DFT results

CuSn₄ (Ccce) by DFT-PBEsol → lowest zone-center optical phonon frequency (negative if imaginary) 35.13 cm⁻¹
Zn2SeTe (P3m1), (11-20) surface, 8.4 Å film by r2SCAN+D3(BJ) → ionization energy 5.78 eV
alpha-Ga₂O₃ by DFT-PBEsol → static k value 15.0; vs experiment: Ga2O3 (alpha, corundum, R-3c): static permittivity = 12.14 (film, in the basal plane, 300 K, infrared ellipsometry with LST relation)
Na₃LiNb₄O₁₂ (C2) by SCAN (remark: doubtful: it includes the strain energy of another functional's geometry) → ΔE_mix vs. C2/c LiNbO₃ and C2/c NaNbO₃ -4.604 meV per atom
CrSBr (Pmmn), 2D slab, 2 monolayers by PBE+rVV10L+U → highest spin magnetic moment among all atomic sites 3.094 μB
AlBP₂ (P-4m2) by DFT (LDA) → maximum zone-centre phonon frequency ω_max of the modelled cell 674.0 cm⁻¹
MgZnO₂ (100) surface (Pmn2₁), 9.9 Å slab by PET-OMAD-S (machine-learned potential) → γ_surf 1.24 J/m^2
zinc-blende GaP (F-43m), (110) surface, 11.5 Å film by PBE+D3(BJ) → ionization energy 5.34 eV; vs experiment: ionisation energy = 5.95 eV ((110) face)